DFT results

Formula, Space group, System, experiment, Theory, Result
D019 Ti3Ga, P63/mmc, -, -, PET-OMat-S (machine-learned potential), softest optical mode frequency at q = 0 (negative if unstable) 95.86 cm-1
bismuth scandate, P4mm, at 16 gigapascals, -, GGA-PBEsol, softest optical mode frequency at q = 0 (negative if unstable) -92.13 cm-1
thallium hexafluorosilicate, Fm-3m, under biaxial strain of -3% in the (111) plane, "unstrained Tl2SiF6 (Fm-3m): refractive index 1.546 (powder, at 589 nm, grain immersion in white light)", GGA-PBEsol, softest optical mode frequency at q = 0 (negative if unstable) 42.64 cm-1; average ε_∞ 2.697; orientationally averaged refractive index in the long-wavelength limit 1.642; birefringence n_∥ − n_⊥ relative to the optic axis -0.005
rock-salt sodium bromide, Fm-3m, uniaxially strained by +1% along [001], -, SevenNet-0 (machine-learned potential), softest optical mode frequency at q = 0 (negative if unstable) 108.2 cm-1
ZrNb6N7, R-3m, -, -, PET-OMat-S (machine-learned potential), softest optical mode frequency at q = 0 (negative if unstable) 71.99 cm-1
CsRbFCl, P4mm, -, -, GGA-PBE, softest optical mode frequency at q = 0 (negative if unstable) 28.86 cm-1; average ε_∞ 2.179; orientationally averaged refractive index in the long-wavelength limit 1.476; birefringence n_∥ − n_⊥ relative to the optic axis -0.005
L12 AgCu3, Pm-3m, under biaxial strain of -2% in the (001) plane, -, r2SCAN meta-GGA, softest optical mode frequency at q = 0 (negative if unstable) 113.5 cm-1
SnGe, C2/m, "+4.5% (010) biaxial strain, out-of-plane dimension fixed", -, GGA-PBEsol, softest optical mode frequency at q = 0 (negative if unstable) 38.00 cm-1